At the SevenNet-0 (machine-learned potential) level, ZrTaCSi (R3m) shows a lowest optical phonon at the zone centre (negative if imaginary) of 129.1 cm⁻¹.
According to MACE-MPA-0 (machine-learned potential), Cr₄CN₃ (Pm3̄m) (remark: not the ground state) has a lowest optical phonon at the zone centre (negative if imaginary) of -134.9 cm⁻¹.
According to PET-OMat-S (machine-learned potential), Sc2BN3 (Immm) has a lowest optical phonon at the zone centre (negative if imaginary) of -576.9 cm⁻¹.
According to DFT-PBE, Al2PSb (R3m) (-1.6% biaxial strain in the (0001) plane) has a lowest optical phonon at the zone centre (negative if imaginary) of 76.21 cm⁻¹.
According to DFT (LDA), Zn₂NCl (P3m1) has a lowest optical phonon at the zone centre (negative if imaginary) of 74.05 cm⁻¹.
According to SevenNet-0 (machine-learned potential), AuCoSe₂ (Amm2) (remark: doubtful: it relaxed to a cell whose proportions differ from the given one's by over 8%) has a lowest optical phonon at the zone centre (negative if imaginary) of -81.43 cm⁻¹.
According to DFT-PBEsol, IrCu (P63/mmc) has a lowest optical phonon at the zone centre (negative if imaginary) of 52.23 cm⁻¹.
In experiments on SrF2 (Fm-3m), the electronic permittivity is 2.07 (on a single crystal). According to DFT-r2SCAN, cubic strontium difluoride (+1% biaxial strain in the (110) plane) has a lowest optical phonon at the zone centre (negative if imaginary) of 208.3 cm⁻¹ and a mean electronic relative permittivity of 2.152.
According to DFT-PBEsol, AgCu₂Sn (F4̄3m) has a lowest optical phonon at the zone centre (negative if imaginary) of 102.5 cm⁻¹.
According to DFT-PBEsol, a two-dimensional (2D) nanosheet of hafnium nitride iodide (-1% biaxial strain in its plane) has a lowest optical phonon at the zone centre (negative if imaginary) of 61.90 cm⁻¹.
At the DFT-PBEsol level, elemental silicon-III (at 1.5 GPa) shows a lowest optical phonon at the zone centre (negative if imaginary) of 143.6 cm⁻¹.
According to EAM (force field), Fe₁₄CoNi (Cmmm) has a lowest optical phonon at the zone centre (negative if imaginary) of 81.17 cm⁻¹.
At the PET-OMat-S (machine-learned potential) level, TiSiC₂ (P6₃mc) shows a lowest optical phonon at the zone centre (negative if imaginary) of 86.71 cm⁻¹.
At the PET-OMat-S (machine-learned potential) level, NiAs-type MnSe (P63/mmc) (+1% uniaxial strain along [1-100]) shows a lowest optical phonon at the zone centre (negative if imaginary) of 125.4 cm⁻¹.
According to PET-MAD-S 1.6 (machine-learned potential), InBNAs (R3m) has a lowest optical phonon at the zone centre (negative if imaginary) of 104.2 cm⁻¹.
According to SevenNet-l3i5 (machine-learned potential), LaTiBiO₆ (P312) has a lowest optical phonon at the zone centre (negative if imaginary) of 77.07 cm⁻¹.
According to PET-OMAD-S (machine-learned potential), ordered ZnSe₀.₅Te₀.₅ (P3m1) (+3% shear strain between [11-20] and [1-100]) has a lowest optical phonon at the zone centre (negative if imaginary) of 43.99 cm⁻¹.
Experiment gives unstrained GaN (P63mc) an electronic permittivity of 5.47 (from refractive index squared). Experiment gives unstrained GaN (wurtzite, P63mc) a refractive index of 2.35 (at 1000 nm). At the DFT-PBEsol level, wurtzite gallium mononitride (-0.5% uniaxial strain along [0001]) shows a lowest optical phonon at the zone centre (negative if imaginary) of 136.2 cm⁻¹, a mean electronic relative permittivity of 5.838 and a long-wavelength refractive index (mean over directions) of 2.416.
According to DFT-PBEsol, ordered Ge₀.₂₅Si₀.₇₅ (R3m) (+2.4% biaxial strain in the (0001) plane, other dimensions held) has a lowest optical phonon at the zone centre (negative if imaginary) of 92.17 cm⁻¹.
At the DFT-PBE level, ordered Sn₀.₅Si₀.₅O₂ (I4₁md) (on the lattice of SnGeO4) shows a lowest optical phonon at the zone centre (negative if imaginary) of -258.1 cm⁻¹.
According to SevenNet-0 (machine-learned potential), SrRu₂ZrO₆ (Fm3̄m) has a lowest optical phonon at the zone centre (negative if imaginary) of -360.8 cm⁻¹.
According to PET-OMAD-S (machine-learned potential), HfSi₃C₄ (P3m1) has a lowest optical phonon at the zone centre (negative if imaginary) of -53.12 cm⁻¹.
According to DFT-PBEsol, wurtzite lithium chloride has a lowest optical phonon at the zone centre (negative if imaginary) of 72.38 cm⁻¹.
According to SevenNet-0 (machine-learned potential), ordered Ta₀.₂₅Nb₀.₇₅O₂ (Cmmm) has a lowest optical phonon at the zone centre (negative if imaginary) of 63.62 cm⁻¹.
At the PBE+D3 level, BaAl₄ (I4/mmm) (+4.5% biaxial strain in the (001) plane) shows a lowest optical phonon at the zone centre (negative if imaginary) of 62.93 cm⁻¹.
According to SevenNet-0 (machine-learned potential), TaSTe (F4̄3m) (on the lattice of ReSTe) has a lowest optical phonon at the zone centre (negative if imaginary) of 45.65 cm⁻¹.
According to PET-OMat-S (machine-learned potential), CsLuCuO₃ (Imm2) has a lowest optical phonon at the zone centre (negative if imaginary) of -240.8 cm⁻¹.
According to PBE+D3(BJ), TiPI (P3m1) (on the lattice of ZrPI) has a lowest optical phonon at the zone centre (negative if imaginary) of 98.77 cm⁻¹.
At the DFT-r2SCAN level, a sheet of ZrSnSe4 (+3% biaxial strain in its plane) shows a lowest optical phonon at the zone centre (negative if imaginary) of 21.78 cm⁻¹.
According to DFT-PBEsol, BaSrTiNbO₆ (F4̄3m) has a lowest optical phonon at the zone centre (negative if imaginary) of 90.39 cm⁻¹.
In experiments on unstrained La2O3 (phase not stated), the refractive index is 1.88 (at 525 nm, approximate, for 500-550 nm). According to DFT-PBEsol, lanthanum sesquioxide (P3̄m1) (on the lattice of Y2O3) has a lowest optical phonon at the zone centre (negative if imaginary) of 129.7 cm⁻¹, a mean electronic relative permittivity of 5.193, a long-wavelength refractive index (mean over directions) of 2.279 and a birefringence (extraordinary less ordinary index) of 0.000.
At the DFT-PBE level, ordered Ge₁.₅Sn₁.₅N₄ (P6̄) shows a lowest optical phonon at the zone centre (negative if imaginary) of -74.33 cm⁻¹.